GGA-PBE predicts that AlGaIn2S6 (R3, No. 146) has an energy of formation of -0.63 eV/atom.
GGA-PBEsol gives HfZrTiSe6 (P3m1) an energy of formation of -0.97 eV/atom.
MACE-MPA-0+D3(BJ) (machine-learned potential) gives Mg2ZrTiO6 (Pmm2) an energy of formation of -2.92 eV/atom.
DFT-LDA gives Bi3Ga2In2F3 (R3, No. 146) an energy of formation of -0.91 eV/atom.
PBE+D3(BJ) predicts that HgPbS2 (R3m, No. 160) has an energy of formation of -0.31 eV/atom.
MACE-MPA-0 (machine-learned potential) predicts that BiSb3STe2Se3 (Cm, No. 8) (remark: doubtful: it includes the strain energy of another functional's geometry) has an energy of formation of -0.16 eV/atom.
PET-OMat-S+D3(BJ) (machine-learned potential) predicts that silicon(IV) selenide (P6222, No. 180) has an energy of formation of -0.11 eV/atom. When SiSe2 (Ibam) is measured, the formation enthalpy is -0.61 eV/atom (298 K, thermochemical tables).
r²SCAN predicts that CdMg3 (P63/mmc, No. 194) (remark: doubtful: it includes the strain energy of another functional's geometry) has an energy of formation of -0.08 eV/atom. In the lab, it shows a formation enthalpy of -22.6 kJ/mol for CdMg3 (298 K).
GGA-PBEsol gives HgZn5S6 (Pm) an energy of formation of -0.69 eV/atom.
SevenNet-0 (machine-learned potential) predicts that diopside (CaMgSi2O6) (C2/c) has an energy of formation of -2.97 eV/atom. In the lab, it shows a formation enthalpy of -765.4 kcal/mol (diopside, 298 K).
GGA-PBE gives WSiC2 (P-4m2, No. 115) an energy of formation of 0.44 eV/atom.
GGA-PBE gives Al2In4As3Sb3 (P3m1, No. 156) (remark: doubtful: it includes the strain energy of another functional's geometry) an energy of formation of -0.18 eV/atom.